Calculated properties

- monoclinic CuCoP2O7 (C2, #5), at p = 4 GPa: SevenNet-0 (machine-learned potential) volume 10.7 Å3/atom [experiment: CuCoP2O7 (P1) at ambient pressure: volume = 10.79 Å³/atom (293 K, diffraction)]
- orthorhombic HfBi2Sb (Cmc21, #36): r2SCAN density of electronic states g(E) within roughly 0.2 eV on either side of the Fermi level 0.437 states/eV per atom, G_VRH 35.11 GPa, Young's modulus E in the Hill approximation 90.22 GPa, Poisson's ratio from the Hill-averaged bulk and shear moduli 0.285, longitudinal acoustic velocity (polycrystalline average) 3.241 km/s, polycrystalline shear wave velocity 1.778 km/s
- Zr4GaB (P4/mcc): PET-OMAD-S (machine-learned potential) G_VRH 44.81 GPa, Young's modulus E in the Hill approximation 117.5 GPa, elastic stiffness c11 152.8 GPa, elastic stiffness c12 83.17 GPa, elastic stiffness c13 84.54 GPa, elastic stiffness c33 127.8 GPa
- hexagonal NiAg3 (P63/mmc, #194): vdW-DF2 density of electronic states g(E) within roughly 0.2 eV on either side of the Fermi level 0.579 states/eV per atom
- trigonal AcRuCoO6 (P-31m, #162): r2SCAN crystal density 6.775 g/cm3, mean nearest-neighbour distance 1.959 Å, length of lattice vector a 5.093 Å, c-axis length 10.54 Å
- tetragonal CdNbPt2 (P4/mmm, #123), in the MgNbPt2 lattice: PBEsol calculated energy gap 0.00 eV
- tetragonal Cd3PbS3Se (P4/mmm, #123): PBEsol calculated energy gap 0.00 eV
- monoclinic C10H4Cl2N4Te4 (P21/c, #14): B3PW91 calculated minimum direct energy gap 2.020 eV
- triclinic C14H14Cl2ZnN2O (P-1, #2), in the C14H14Cl2HgN2O lattice: HSE06+D3 (remark: doubtful) m_e* 6.57 mₑ
- MoCo2Ni (I-4m2): r²SCAN-L (remark: doubtful: it includes the strain energy of another functional's geometry) ΔH_f 0.03 eV/atom
- hexagonal Ta4SnC2S (P-6m2, #187): r2SCAN density of electronic states g(E) within roughly 0.2 eV on either side of the Fermi level 0.367 states/eV per atom
- triclinic C6H14N4O4Se2 (P-1, #2): r²SCAN+D3(BJ) (remark: doubtful) reciprocal of the direction-averaged inverse hole effective mass 1.936 mₑ
- monoclinic Sn2H2Cl4 (P21/c, #14), (001) biaxial strain, ε = -1%: r²SCAN+rVV10 length of lattice vector a 7.459 Å, b-axis length 6.120 Å, c-axis length 8.950 Å, crystal density 3.235 g/cm3, mean nearest-neighbour distance 2.022 Å, minimum first-shell distance around Cl 2.335 Å
- NbNO2F6 (C2/m), at 1.5 GPa: r²SCAN+D3(BJ) calculated minimum direct energy gap 4.310 eV
- Ba3Ga2Ge2 (Immm), +1.2% biaxial strain in the (001) plane: MACE-MPA-0 (machine-learned potential) volume 31.8 Å3/atom
- monoclinic SiO2 (Cc, #9), (001) biaxial strain, ε = +1.5%: WC calculated minimum direct energy gap 5.710 eV [experiment: unstrained SiO2 (P42/mnm): optical gap = 8.75 eV (single crystal, 290 K, optical absorption threshold)]